At the PBEsol level, the bismuth tantalum oxide BiTaO$_4$ in P2/c shows a m$_h$* (harmonic average over directions) of 0.882 mₑ, a G$_H$ of 58.31 GPa, a Young's modulus E in the Hill approximation of 151.9 GPa, a Voigt-Reuss-Hill Poisson ratio ν$_{VRH}$ of 0.303 and a polycrystalline longitudinal sound velocity of 4.656 km s⁻¹. According to MGGAC, C6H4S4 in P-1 (at 0.5 GPa) has a m$_h$* (harmonic average over directions) of 2.295 mₑ. At the TASK level, HfGeN$_2$O in Cc (-1.5% (001) biaxial strain, out-of-plane dimension fixed) shows a m$_h$* (harmonic average over directions) of 2.709 mₑ. According to HSEsol, ScAl$_3$S$_4$F$_4$ in P3m1 (remark: doubtful) has a m$_h$* (harmonic average over directions) of 2.887 mₑ. According to rVV10, C$_9$H$_3$Cl$_2$NO$_2$S in C2/c (4.5 GPa) (remark: doubtful) has a m$_h$* (harmonic average over directions) of 3.642 mₑ. At the PBEsol level, ordered Sn$_{0.25}$Si$_{0.75}$O$_2$ in C2 (remark: doubtful) shows a m$_h$* (harmonic average over directions) of 4.197 mₑ and a Voigt-Reuss-Hill Poisson ratio ν$_{VRH}$ of -0.142. According to PBEsol, K$_3$SbO$_4$ in P$\bar{4}$3n (biaxially strained by -3% in the (001) plane) (remark: doubtful) has a m$_h$* (harmonic average over directions) of 4.820 mₑ. At the PBEsol level, ordered In$_{0.5}$Al$_{0.5}$S in Cm shows a m$_h$* (harmonic average over directions) of 0.303 mₑ. At the rev-vdW-DF2 level, the aluminum indium sulfide AlInS$_3$ in R3m shows a m$_h$* (harmonic average over directions) of 0.614 mₑ. According to optB88-vdW, C10H6Cl2N2S2 in P-1 (at 1 GPa) has a m$_h$* (harmonic average over directions) of 4.882 mₑ. According to LDA, CO in Pnma (remark: doubtful) has a m$_h$* (harmonic average over directions) of 5.253 mₑ. According to HSE06+D3, SiF$_4$ in C2/c (biaxially strained by +1% in the (001) plane) (remark: doubtful) has a m$_h$* (harmonic average over directions) of 7.773 mₑ. According to r²SCAN, ordered Cs$_{0.5}$Rb$_{0.25}$K$_{0.25}$CdP in C2/m (biaxially strained by -1% in the (010) plane) has a m$_h$* (harmonic average over directions) of 0.141 mₑ, a ΔE vs. the undeformed cell of 1.535 meV per atom and an average in-plane stress (tensile positive) of -0.674 GPa. According to r2SCAN+rVV10, α-NiMoO4 in C2/m (+2.4% biaxial strain in the (001) plane) has a m$_h$* (harmonic average over directions) of 1.363 mₑ, a maximum site-projected spin moment of 1.668 Bohr magnetons, a ΔE vs. the undeformed cell of 8.838 meV per atom and an average in-plane stress (tensile positive) of 4.675 GPa. In the lab, unstrained NiMoO4 (C2/m) shows an ordered moment of 1.62 μB (for Ni, 1.5 K, neutron powder diffraction). At the LDA level, C10H7Sb3 in P-1 (remark: doubtful) shows a m$_h$* (harmonic average over directions) of 1.584 mₑ. According to TASK, normal spinel MgAl$_2$O$_4$ (-1.5% (110) biaxial strain, out-of-plane dimension fixed) has a m$_h$* (harmonic average over directions) of 2.142 mₑ. At the r²SCAN level, the cesium silver germanide Cs$_3$AgGe$_4$ in Pmmn shows a m$_h$* (harmonic average over directions) of 0.399 mₑ. According to PBEsol, Tl$_2$TeO$_4$ in I4/mmm has a m$_h$* (harmonic average over directions) of 0.843 mₑ, a G$_H$ of 19.37 GPa, a Young's modulus E in the Hill approximation of 52.25 GPa, an elastic modulus C$_{11}$ of 180.8 GPa and an elastic modulus C$_{12}$ of 18.91 GPa. At the TASK level, the lithium silver aluminum selenide LiAgAl$_2$Se$_4$ in I$\bar{4}$2m (remark: doubtful) shows a m$_h$* (harmonic average over directions) of 1.095 mₑ. According to optB88-vdW, C$_4$Cl$_3$CoO$_4$Ge in R3 (0.5 GPa) (remark: doubtful) has a m$_h$* (harmonic average over directions) of 6.546 mₑ. According to HSE06+D3(BJ), C$_{11}$H$_{20}$N$_2$O$_3$ in P1 (4 GPa) (remark: doubtful) has a m$_h$* (harmonic average over directions) of 3.135 mₑ. At the PBEsol level, ordered NaAuSe$_{0.5}$S$_{2.5}$ in C2 (remark: doubtful) shows a m$_h$* (harmonic average over directions) of 1.371 mₑ. At the PBEsol level, MgCd$_5$SeTe$_5$ in P3m1 shows a m$_h$* (harmonic average over directions) of 0.181 mₑ. According to r²SCAN, Ga$_5$N$_3$O$_3$ in Pmm2 (remark: doubtful) has a m$_h$* (harmonic average over directions) of 2.445 mₑ.